{"formula": "Al2PN", "sg": "P-4m2", "xc": "PBE", "shear modulus (Hill average) [GPa]": 61.41, "Young's modulus (Hill average) [GPa]": 157.1, "elastic constant C11 [GPa]": 193.7, "elastic constant C12 [GPa]": 71.63, "elastic constant C13 [GPa]": 94.84, "elastic constant C33 [GPa]": 157.9}
{"formula": "Al2AsSb", "sg": "P-4m2", "case": "-0.75% biaxial strain in the (001) plane", "xc": "LDA", "computed smallest direct gap [eV]": 0.627}
{"formula": "rock-salt zinc monosulfide", "xc": "PBEsol", "volume [Å³/atom]": 15.8, "observed": "ZnS (4-layer polytype, P63mc): volume = 19.81 Å³/atom (diffraction)"}
{"formula": "CaAuSb", "sg": "F-43m", "xc": "LDA", "density of states within about 0.2 eV of the Fermi level [states/eV per atom]": 0.071}
{"formula": "T2-MgAl2C2", "case": "at 4 GPa", "xc": "PW91", "hole mass (harmonic mean over directions) [m_e]": 0.622}
{"formula": "LaSnPb2", "sg": "P4/mmm", "xc": "SCAN", "volume [Å³/atom]": 29.0}
{"formula": "antimony thiophosphate", "sg": "I-4", "xc": "optB88-vdW", "mean electron mass [m_e]": 0.88}
{"formula": "LaRh2Si2", "sg": "I4/mmm", "xc": "PBEsol", "density [g/cm³]": 7.773, "mean distance to the nearest neighbour [Å]": 2.555, "lattice constant a [Å]": 4.093, "lattice constant c [Å]": 10.22, "mean distance from the Rh site to its 4 nearest neighbours [Å]": 2.400}